First-principles data

Sb2PI [P3m1] (at 6 GPa) was studied in r²SCAN+rVV10, where its N(E) within ~0.4 eV of E_F equals 0.363 states/eV per atom.
Within SCAN, ZrNb₃N₄ (zirconium niobium nitride) [No. 166] (P = 2 GPa) (remark: doubtful) is found to have a N(E) within ~0.2 eV of E_F of 0.440 states/eV per atom.
A sheet of SnPtTe₄ (tin platinum telluride) (under an in-plane biaxial strain of +3.6%) was studied in DFT (PBEsol) (remark: doubtful: the gap is so narrow that the bands may be crossed or inverted), where its calculated minimum direct band gap equals 0.484 eV.
Cs2CaH2Cl2 [P4/mmm] (on the lattice of Rb2CaH2Cl2) was studied in r²SCAN+rVV10, where its electron effective mass equals 1.18 m₀.
W₃ReS₈ (tungsten rhenium sulfide) [No. 25] (uniaxial [001] strain of +2.4%) was studied in DFT-LDA, where its N(E) within ~0.4 eV of E_F equals 0.217 states/eV per atom.
Measurements on GaAs (F-43m) find a volume of 22.59 Å³/atom (diffraction). Within DFT-LDA, zinc-blende GaAs [F-43m] is found to have a volume per atom of 22.1 A^3/atom.
PbGe3 [P3m1] was studied in PET-OMAD-S (machine-learned potential), where its volume per atom equals 27.2 A^3/atom.
cubic perovskite calcium titanium trioxide was studied in DFT (PBE) (remark: without LO-TO splitting), where its highest phonon wavenumber at q = 0 (without LO–TO splitting) equals 559 cm^-1.
MoReS₄ (molybdenum rhenium sulfide) [No. 160] (P = 3 GPa) was studied in optB88-vdW, where its N(E) within ~0.2 eV of E_F equals 0.700 states/eV per atom.
Cd₂MgS₃ (cadmium magnesium sulfide) [No. 156] (+2.4% (0001) biaxial strain) was studied in WC, where its electron effective mass equals 0.15 m₀.
NbNiAl2 [I-4m2] (+1% uniaxial strain along [100]) was studied in revTPSS, where its volume per atom equals 14.5 A^3/atom.
Within DFT (r2SCAN), TaTi₃Si₂Ge₂ [No. 47] is found to have a N(E) within ~0.2 eV of E_F of 0.531 states/eV per atom.
Within DFT (PBE), LaSbSc₂O₆ [No. 155] (remark: doubtful: it includes the strain energy of another functional's geometry) is found to have an E_form of -2.90 eV per atom.
Within DFT (r2SCAN), C36 Laves phase Co₂Ti (remark: doubtful) is found to have a calculated energy gap of 0.00 eV.
Al₃GaAsSb₃ [No. 8] ((100)-plane biaxial strain: +2%, cell clamped out of plane) was studied in DFT-LDA (remark: doubtful: the gap is so narrow that the bands may be inverted), where its electron effective mass equals 0.04 m₀.
ZrNbF6 [Fm-3m] (-1% biaxial strain in the (111) plane) was studied in DFT (PBE), where its calculated energy gap equals 0.00 eV.